HSE06 run on Pb3Ru2Sn in Fmm2, no. 42 finished: ΔE_f = 0.11 eV atom⁻¹
optB88-vdW run on Ge2LaMgRh in I-4m2, no. 119, lanthanum-site strontium (Sr_La), 1 out of 5 finished: density of states N(E) averaged over approximately E_F ± 0.4 eV = 0.554 states/eV per atom
vdW-DF3-opt2 run on AsCaGeRu2 in I4mm, no. 107 (remark: doubtful: it includes the strain energy of another functional's geometry) finished: ΔE_f = -0.57 eV atom⁻¹
GGA-PBEsol run on AgCuAl2Te4 in I-42m finished: ΔE_f = -0.28 eV atom⁻¹
r²SCAN run on HfTi2C2N in P3m1, (11-20) surface, 7.8 Å film finished: surface energy = 3.52 J/m²
r2SCAN+D3(BJ)-ATM run on CaScCu2Ga2 in P-3m1, (11-20) surface, 6.4 Å film finished: electron work function = 4.05 eV
LDA run on Cl3LiZn in Cmc2_1, no. 36 finished: atomic volume = 19.9 Å³/atom
GGA-PBEsol run on TiCoSn in Pnma, Cd substituting for Sn, 1 in 8 finished: energy of substitution = 1.39 eV
N12 run on AgPd4 (001) surface in Immm, no. 71, t_film = 6.9 Å finished: density of states N(E) averaged over approximately E_F ± 0.2 eV = 1.877 states/eV per atom
GGA-PBEsol run on NpCl4 in I41/amd, (110) surface, 11.6 Å film finished: largest atomic spin magnetic moment = 3.155 Bohr magnetons
HSE06 run on AlAsGeSr2 in P-1, no. 2 finished: lattice parameter a = 4.284 angstrom, b-axis lattice constant = 7.680 angstrom, cell length c = 9.470 angstrom
MACE-MPA-0 (machine-learned potential) run on NP3Ru2 in Pm, no. 6 finished: S-wave velocity of the polycrystalline material = 3.257 km/s, Θ_D (elastic) = 456.8 K
HSE06 run on barium metasilicate in P2_12_12_1, no. 19, silicon-site germanium (Ge_Si), 1 out of 8 finished: lattice parameter a = 4.587 angstrom, b-axis lattice constant = 5.644 angstrom, cell length c = 12.60 angstrom, avg. dopant–NN distance (4 neighbors) = 1.751 angstrom, relative change in volume per atom = 0.790 %
rVV10 run on Ge2SSb4Te7 in Cm, no. 8, neutral tellurium vacancy defect (Vac_Te) (site 3 of 7), cell size N_atoms = 42 finished: average outward relaxation of the first-neighbor shell around the defect = -0.165 angstrom, largest atomic shift in the host crystal = 0.650 angstrom
HSE06 run on Ba3Ge2Zn4 (110) surface in C2/m, no. 12, t_film = 8.2 Å finished: computed electronic band gap = 0.00 eV
GGA-PBEsol run on NaCl-type tin telluride, tin-site manganese (Mn_Sn), 1 out of 16 finished: cell spin magnetic moment = 5 Bohr magnetons, largest atomic spin magnetic moment = 4.339 Bohr magnetons
PBEsol+DMFT run on Co3Pt2Rh (10-10) surface in P-3m1, no. 164, t_film = 4.6 Å finished: largest screened d-shell local moment in the paramagnetic phase = 1.632 Bohr magnetons, highest instantaneous on-site magnetic moment of the d electrons = 1.928 Bohr magnetons, mass enhancement m*/m = 3.612
r2SCAN+SOC run on NbTa2W5 (100) surface in I4/mmm, no. 139, t_film = 11.3 Å (remark: doubtful: it includes the strain energy of another functional's geometry) finished: surface energy = 3.22 J/m²
GGA-PBEsol run on Bi2Ca2Cd (100) surface in Cmc2_1, no. 36, t_film = 4.7 Å finished: ionization potential (IP) = 4.43 eV
LDA run on YAgCuIn in F-43m, (110) surface, 7.1 Å film finished: density of states N(E) averaged over approximately E_F ± 0.2 eV = 0.705 states/eV per atom
DD-r2SCANH run on CCuNS in P6_3mc, no. 186, copper-site hafnium (Hf_Cu), 1 out of 8 finished: computed energy of the lowest unoccupied state relative to the highest occupied state = 1.897 eV, cell spin magnetic moment = 3 Bohr magnetons, largest atomic spin magnetic moment = 0.616 Bohr magnetons
PBEsol+DMFT run on CoPt3Cu8Al2 in Pm finished: largest screened d-shell local moment in the paramagnetic phase = 1.324 Bohr magnetons, highest instantaneous on-site magnetic moment of the d electrons = 1.745 Bohr magnetons, mass enhancement m*/m = 2.282
GAM run on Ni3Sb2Sn2 in Cm, no. 8 finished: density of states N(E) averaged over approximately E_F ± 0.2 eV = 0.414 states/eV per atom
GGA-PBEsol run on Y5PdAl4 in P4/mmm, (110) surface, 5.0 Å film finished: electron work function = 3.09 eV
DD-RSH-CAM run on scheelite-type ScVO4 in I41/a, Se substituting for V, 1 in 8 (remark: doubtful) finished: computed width of the largest electronic gap close to E_F = 3.845 eV [experimental value: undoped ScVO4 (I41/amd): optical gap 3.49 eV (77 K, lowest band of the luminescence excitation spectrum)]
r²SCAN run on Ir6RhV in P4/mmm, no. 123, neutral antisite vanadium on the iridium sublattice (next to 8 Ir, 2 Rh and 2 V), relative to the pure elements, supercell of 32 atoms finished: formation energy E_f = -1.15 eV
HSE06 run on Al3PtTi2 in P6_3/mmc, no. 194, neutral antisite aluminum on the platinum sublattice (Al_Pt), cell size N_atoms = 36 (remark: doubtful) finished: cell spin magnetic moment = 14.11 Bohr magnetons
vdW-DF2 run on IrV5 (100) surface in Cmmm, no. 65, t_film = 8.5 Å finished: electron work function = 5.01 eV
GGA-PBEsol run on N2OZr2 (101) surface in I4/mmm, no. 139, t_film = 11.3 Å finished: ionization potential (IP) = 4.96 eV
optB88-vdW run on HfMgO6V2 in R3, no. 146, neutral vanadium vacancy defect (Va_V) (site 1 of 2), relative to the pure elements, supercell of 40 atoms (remark: doubtful: it includes the strain energy of another functional's geometry) finished: formation energy E_f = 2.20 eV
r²SCAN run on Sc4TiN4 in I4/m, W substituting for Sc, 1 in 16 finished: energy of substitution = 2.91 eV
MACE-MPA-0 (machine-learned potential) run on Al3As2InSb2 (11-20) surface in P3m1, no. 156, t_film = 10.6 Å finished: surface energy = 0.35 J/m²